First-principles data

When Li$_{8}$Sn [I4/mmm, no. 139] is calculated with PET-OMat-S (machine-learned potential), the atomic volume is 18.9 A^3/atom.
We ran DFT-r2SCAN on Heusler TiCo$_{2}$Ga and found that its atomic volume is 12.2 A^3/atom. Measurements on it find a volume of 12.50 Å³/atom (diffraction).
We ran DFT-PBEsol on KRb2Pb2Cl8 [P-1, triclinic] and found that its atomic volume is 40.8 A^3/atom.
When rock-salt InSb is calculated with TM, the atomic volume is 27.1 A^3/atom. In experiments on InSb (F-43m), the volume is 33.85 Å³/atom (diffraction).
We ran DFT-r2SCAN on CaZrPI [R3m, no. 160] and found that its atomic volume is 25.7 A^3/atom.
We ran PET-MAD-S 1.6 (machine-learned potential) on AgAuCu$_{4}$ [C2/m, no. 12] (-1.5% uniaxial strain along [010]) and found that its atomic volume is 13.5 A^3/atom.
When Sn3S4Te2 [P3m1] (+2% biaxial strain in the (0001) plane) is calculated with r2SCAN+D3(BJ), the atomic volume is 26.4 A^3/atom.
When AuCu I (+0.8% uniaxial strain along [110]) is calculated with vdW-DF3-opt2, the atomic volume is 14.5 A^3/atom. Measurements on unstrained AuCu (P4/mmm) find a volume of 14.39 Å³/atom (diffraction).
When NiF$_{3}$ [Pm$\bar{3}$m, no. 221] is calculated with SOGGA, the atomic volume is 12.5 A^3/atom.
We ran r2SCAN+D3(BJ) on TiV$_{3}$Te$_{8}$ [R$\bar{3}$m, no. 166] (spins parallel) and found that its atomic volume is 26.7 A^3/atom.
We ran r2SCAN+D4 on C$_{6}$H$_{8}$N$_{2}$O$_{4}$ [P2$_{1}$/c, no. 14] and found that its atomic volume is 9.7 A^3/atom. As measured, it has a volume of 10.45 Å³/atom (180 K, diffraction).
When TiBi2Sb [Cmc21] is calculated with DFT-PBEsol, the atomic volume is 24.5 A^3/atom.
We ran DFT-HSE06 on atokite (Pd$_{3}$Sn) (-3% biaxial strain in the (001) plane) and found that its atomic volume is 15.5 A^3/atom. Experiment gives unstrained Pd3Sn (Pm-3m) a volume of 15.71 Å³/atom (diffraction).
When Sc$_{3}$In$_{3}$SnSe$_{8}$ [R$\bar{3}$m, no. 166] (at 4 GPa) is calculated with PET-MAD-S 1.6 (machine-learned potential), the atomic volume is 24.2 A^3/atom.
When LiLu$_{2}$NbO$_{6}$ [P2$_{1}$/c, no. 14] (-1.6% biaxial strain in the (010) plane) is calculated with DFT-r2SCAN, the atomic volume is 11.3 A^3/atom.
We ran SevenNet-0 (machine-learned potential) on Cr$_{10}$FeCo [I4/mmm, no. 139] and found that its atomic volume is 11.6 A^3/atom.
When ordered CdS$_{0.5}$Te$_{0.5}$ [R3m, no. 160] is calculated with Stillinger-Weber (force field), the atomic volume is 29.1 A^3/atom.
When Pd2TeSe6 [P-31m] is calculated with optB88-vdW, the atomic volume is 22.8 A^3/atom.
When LaTa$_{2}$Si$_{2}$ [I4/mmm, no. 139] is calculated with DFT-PBEsol, the atomic volume is 19.4 A^3/atom.
When Mg$_{2}$Sc$_{3}$MnS$_{8}$ [R$\bar{3}$m, no. 166] (at 2 GPa) is calculated with DFT-PBEsol, the atomic volume is 20.0 A^3/atom.
When NiTiO3 [R32] (R32 order with 88% unlike pairs) is calculated with SevenNet-0 (machine-learned potential) (remark: not the ground state), the atomic volume is 10.3 A^3/atom. Measurements on NiTiO3 (R-3) find a volume of 10.08 Å³/atom (diffraction).
We ran MACE-MPA-0 (machine-learned potential) on RuCoNiSi$_{6}$ [Imm2, no. 44] (at 9 GPa) and found that its atomic volume is 13.2 A^3/atom.
When TiPdNiAl [P$\bar{6}$m2, no. 187] is calculated with DFT-PBEsol, the atomic volume is 14.3 A^3/atom.
We ran DFT-PBEsol on Pb$_{7}$SnTe$_{8}$ [Fm$\bar{3}$m, no. 225] and found that its atomic volume is 32.9 A^3/atom.
When EuNi$_{10}$Ga$_{3}$ [Fmm2, no. 42] is calculated with PBE+U, the atomic volume is 13.3 A^3/atom.
When C$_{6}$H$_{11}$NO$_{5}$ [P1, no. 1] (+1.5% uniaxial strain along [010]) is calculated with r2SCAN+D3(BJ), the atomic volume is 8.0 A^3/atom. As measured, unstrained C6H11NO5 (P1) has a volume of 8.15 Å³/atom (150 K, diffraction).
We ran DFT-PBEsol on KAlSe$_{2}$ [I4/mcm, no. 140] and found that its atomic volume is 25.4 A^3/atom.
We ran DFT-r2SCAN on body-centered cubic Nb and found that its atomic volume is 18.0 A^3/atom. Experimentally, it has a volume of 17.98 Å³/atom (diffraction).
When TiTa$_{15}$ [Pm$\bar{3}$m, no. 221] is calculated with DFT-HSE06, the atomic volume is 18.0 A^3/atom.
We ran DFT-PBEsol on ordered Ta$_{8}$Al$_{0.5}$Ga$_{0.5}$ [C2/m, no. 12] (at 5 GPa) and found that its atomic volume is 17.0 A^3/atom.
We ran DFT-r2SCAN on Ag$_{2}$Te$_{2}$Se [C2/m, no. 12] (-3% biaxial strain in the (001) plane) and found that its atomic volume is 25.6 A^3/atom.
We ran DFT-r2SCAN on NaLaTi$_{2}$O$_{6}$ [P4/mmm, no. 123] (+0.8% uniaxial strain along [110]) and found that its atomic volume is 11.7 A^3/atom.